{"formula": "Fe2Ni9Cu", "sg": "P4/mmm, tetragonal", "xc": "PBEsol+DMFT", "calculated energy gap [eV]": 0.00}
{"formula": "HfZr2S6", "sg": "P-3m1, trigonal", "xc": "HSE06 hybrid DFT", "calculated energy gap [eV]": 0.64}
{"formula": "C5H10N2O2", "sg": "C2/c, monoclinic", "xc": "r²SCANh", "calculated energy gap [eV]": 6.56}
{"formula": "Ge3Bi2Te6", "sg": "R3m", "xc": "DFT-LDA", "calculated energy gap [eV]": 0.00, "expt.": "Ge3Bi2Te6 (R-3m): band gap = 0.24 eV (0 K, intrinsic conductivity against temperature)"}
{"formula": "B2 calcium monoselenide", "xc": "MS-B86bl", "calculated energy gap [eV]": 1.26, "expt.": "CaSe (NaCl structure, Fm-3m): band gap = 3.85 eV (2 K, indirect, X-Gamma)"}
{"formula": "LaCoSb2", "sg": "P4/nmm, tetragonal", "xc": "mBEEF", "calculated energy gap [eV]": 0.00}
{"formula": "MgAl2HfO6", "sg": "R3, rhombohedral", "xc": "HSE06 hybrid DFT", "calculated energy gap [eV]": 7.08}
{"formula": "LiCdInSe3", "sg": "Cm, monoclinic", "case": "+3% equibiaxial strain in (010), other strain components zero", "xc": "HSEsol", "calculated energy gap [eV]": 1.75}
{"formula": "vanadia (V2O5)", "sg": "P-1, triclinic", "xc": "GW (G0W0 from HSE06)", "calculated energy gap [eV]": 4.47, "expt.": "V2O5 (orthorhombic alpha-V2O5, Pmmn): optical gap = 2.47 eV (powder, UV-Vis absorption)"}
{"formula": "AgAl3Bi2Se2", "sg": "P-4m2, tetragonal", "case": "external pressure of 1 GPa", "xc": "sX-LDA", "remark": "doubtful: the gap is so narrow that the bands may be crossed or inverted", "calculated energy gap [eV]": 0.08}
{"formula": "C4H5IN2O", "sg": "P-1", "case": "-3% biaxial strain in the (010) plane", "xc": "DFT-LDA", "calculated energy gap [eV]": 3.23}
{"formula": "TaCoNi", "sg": "Cmcm, orthorhombic", "xc": "HSE06 hybrid DFT", "calculated energy gap [eV]": 0.00}
{"formula": "ZrPdGe", "sg": "Pnma, orthorhombic", "xc": "HISS+SOC", "calculated energy gap [eV]": 0.00}
{"formula": "aluminium titanate (Al2TiO5)", "sg": "Pnnm, orthorhombic", "case": "external pressure of 5 GPa", "xc": "vdW-DF-C09", "calculated energy gap [eV]": 3.77}
{"formula": "In4BN4As", "sg": "R3m", "case": "at 1 GPa", "xc": "r2SCAN meta-GGA", "calculated energy gap [eV]": 0.00}
{"formula": "FeRuPt4Ni4", "sg": "P4mm, tetragonal", "xc": "WC", "calculated energy gap [eV]": 0.00}